Computed values

La5YAg4 [P4/mmm] by optB88-vdW → calculated E_gap 0.00 eV
SrHOI [P6_3mc], point defect Te_I, 1 out of 8 by r2SCAN+rVV10 → substitutional energy 2.52 eV
chalcostibite CuSbS2 [Pnma] by TPSSh → calculated maximum bandgap in the neighbourhood of the Fermi energy 1.381 eV, calculated energy separation between the highest filled and lowest empty states 1.381 eV; vs experiment: band gap 1.5 eV
In3SbTe2 [Immm], (100) face, slab thickness = 6.5 Å by PBEsol → specific surface energy 0.50 J/m²
La2Sc4As2S [Cm] by r2SCAN → theoretical density 4.874 g/cm3, average nearest-neighbor distance ⟨d_NN⟩ 2.722 angstrom, length of lattice vector a 12.43 angstrom, lattice parameter b 3.869 angstrom, c lattice constant 9.071 angstrom, lattice angle β of the conventional cell 92.72 deg
Gadox (Gd2O2S) by CHGNet 0.3.0 (machine-learned potential) → volume per atom 17.4 Å3/atom; vs experiment: volume 17.15 Å³/atom (293 K, diffraction)
Ba3Zn2Sn2 [C2/m], point defect Hg_Zn, 1 out of 8 by SG4 (remark: doubtful: it includes the strain energy of another functional's geometry) → substitutional energy -0.69 eV
MgTe [R-3m], sheet, 1 layer by G0W0+BSE → binding energy E_b of the lowest-energy direct exciton 0.838 eV